Computed values

* monoclinic hafnium oxide (P21/c), magnesium substitutional on hafnium, 1/8 substitution: DD-r2SCANH calculated widest gap near the Fermi level 3.802 eV, calculated gap between filled and empty levels 2.385 eV, net spin moment of the cell 2 μB, largest spin moment on one atom 0.762 μB [expt.: undoped HfO2 (monoclinic, P21/c): band gap 5.8 eV]
* orthorhombic magnesium germanium nitride (Pna21), cadmium substitutional on magnesium, dopant: Cd, 25%: DD-r2SCANH calculated widest gap near the Fermi level 4.155 eV, calculated gap between filled and empty levels 4.155 eV [expt.: MgGeN2 (Pna21): band gap 4.28 eV (film, optical transmittance)]
* TlNiGaF6 (P312), neutral thallium interstitial, 27-atom supercell: DD-RSH-CAM calculated widest gap near the Fermi level 4.880 eV, calculated gap between filled and empty levels 0.000 eV, net spin moment of the cell 5 μB, largest spin moment on one atom 1.873 μB
* BaTeO4 (P21/c), P substituting for O (site 2 of 4), 1 in 32: evGW@r2SCAN calculated widest gap near the Fermi level 3.467 eV, calculated gap between filled and empty levels 3.467 eV
* Te3Se8IO3 (P1), long dopant–dopant distance: PBE0 calculated widest gap near the Fermi level 1.785 eV, calculated gap between filled and empty levels 1.785 eV
* Na2CaGeBr6 (R3): mBEEF calculated widest gap near the Fermi level 3.994 eV, calculated gap between filled and empty levels 3.994 eV
* KFeFCl2 (P4/mmm), bromine substitutional on fluorine, 1/6 substitution: DFT-HSE06 (remark: doubtful) calculated widest gap near the Fermi level 3.744 eV
* In5Al3P7As (R3m): DFT-HSE06 calculated widest gap near the Fermi level 1.459 eV, calculated gap between filled and empty levels 1.459 eV